First-principles data

Ti-Co-Al compound TiCo₄Al₃ in I4/mmm; GGA-PBEsol; volume 11.7 Å³/atom
HgP₄TeTl₄ in R3m; r2SCANh+SOC; volume 28.4 Å³/atom
copper germanide (Cu₆Ge) in R3̄m, P = 2 GPa; GFN1-xTB (tight binding); volume 14.1 Å³/atom
ruthenium monophosphide (RuP) in Immm; PET-MAD-S 1.6 (machine-learned potential); volume 13.4 Å³/atom
rubidium cobalt fluoride (Rb₂CoF₆) in Fm3̄m, uniaxial strain ∥ [001]: -3.6%; GGA-PBEsol (remark: doubtful); volume 16.4 Å³/atom; vs measured: unstrained Rb2CoF6 (Fm-3m): volume 16.82 Å³/atom (diffraction)
hafnium trisulphide (HfS₃) in P2₁/m, uniaxial strain ∥ [100]: +3%; r2SCAN+D3(BJ); volume 20.7 Å³/atom
tin hafnium oxide (Sn₂HfO₄) in P4₂/mbc; vdW-DF3-opt2; volume 17.3 Å³/atom
lead tin zinc telluride (PbSn₂ZnTe₄) in Pmm2; SevenNet-0 (machine-learned potential); volume 31.7 Å³/atom
Sc2V2O7 in C2/m, spins ferromagnetic; r²SCAN; volume 12.8 Å³/atom
Ta-Pt-Ni-Al compound TaPtNi₂Al₄ in R3m; r²SCAN; volume 14.3 Å³/atom
cubic dibismuth tetroxide; r²SCAN; volume 13.6 Å³/atom; vs measured: BiO2 (P21/m): volume 23.80 Å³/atom (298 K, diffraction)
La-Ga-Al compound LaGa₆Al in P4/mmm; PET-OMat-S (machine-learned potential); volume 20.6 Å³/atom
Ag-Cu-Ni-Sn compound AgCu₄NiSn₂ in Pm; r²SCAN; volume 14.6 Å³/atom
francium zinc cadmium arsenide (Fr₂ZnCdAs₂) in P6̄m2; HSEsol+SOC; volume 32.8 Å³/atom
rhombohedral CuLaO₃, uniaxial strain ∥ [0001]: -1%; SevenNet-l3i5 (machine-learned potential); volume 11.8 Å³/atom; vs measured: unstrained CuLaO3 (R-3c): volume 11.54 Å³/atom (diffraction)
Fe₁₂Ga₂GeSi in I4/mmm, treated as non-magnetic; GGA-PBEsol; volume 10.8 Å³/atom
Rb-K-Ca-Pb compound Rb₃KCa₂Pb₂ in Pm, (100) plane strained biaxially by +1.5%; PET-MAD-S 1.6 (machine-learned potential); volume 53.2 Å³/atom
Ta-Ti-Cu compound Ta₂Ti₂Cu₃ in P3m1; GGA-PBEsol; volume 14.4 Å³/atom
niobium tungsten aluminum carbide (NbW₂AlC₂) in P6₃/mmc; r²SCAN; volume 12.7 Å³/atom
Zr3B2 in P4/mbm; HSE; volume 15.1 Å³/atom
Hf-Mn-Co-Pt compound HfMnCoPt in Pmmm, (001) plane strained biaxially by -1%; MACE-MPA-0 (machine-learned potential); volume 14.7 Å³/atom
cobalt distannide (CoSn₂) in I4/mcm; GGA-PBEsol; volume 17.7 Å³/atom; vs measured: volume 18.42 Å³/atom (diffraction)
MnRu4Sn3 in I4/mmm; HSE; volume 15.6 Å³/atom
HgN4H8Cl2 in C2/m; r²SCAN; volume 10.4 Å³/atom